Computed values

| Formula | Symmetry | observed | Method | Result |
|---|---|---|---|---|
| La3NbO7 | Cmcm | a = 11.167, b = 7.629, c = 7.753 Å (diffraction, on the paper's own axes) | PBE | lattice constant a 11.21 Å; lattice constant b 7.629 Å; lattice constant c 7.825 Å; density 6.171 g/cm³; mean distance to the nearest neighbour 2.168 Å; shortest distance from La to its first shell of neighbours 2.347 Å |
| In₃GaAlAs₅ | R3m, No. 160 | - | PBEsol | volume 26.0 Å³ per atom |